Computed values

According to PBE+U, NaCu2CrF7 (C2/c) has a net spin moment of 0.36 Bohr magnetons per atom.

At the DFT-PBE level, ScGa2AlO6 (Cm) shows a formation energy of -2.48 eV atom⁻¹.

At the DFT-PBEsol level, sigma-dinickel diphosphate (+2% biaxial strain parallel to (001)) (remark: not the ground state) shows a lattice parameter a of 4.539 Å, a unit-cell parameter b of 10.02 Å, a unit-cell parameter c of 5.077 Å, a density of 4.226 g/cc, a mean nearest-neighbour distance of 1.624 Å and a shortest O–neighbor distance in the first coordination shell of 1.535 Å. Experimentally, Ni2P2O7 (P21/c) has a = 4.475, c = 5.212 Å (diffraction, on the paper's own axes). Experimentally, unstrained Ni2P2O7 (β, C2/m) has a density of 4.1698 g/cm³ (single crystal, 853 K, X-ray density, high-temperature Weissenberg X-ray).

According to DFT-PBE, CsCrP2Te7 (C2) (uniaxial strain ∥ [100]: +2%) has a first-shell Cr bond distance (max.) of 2.762 Å and an average lateral strain of -0.716 %.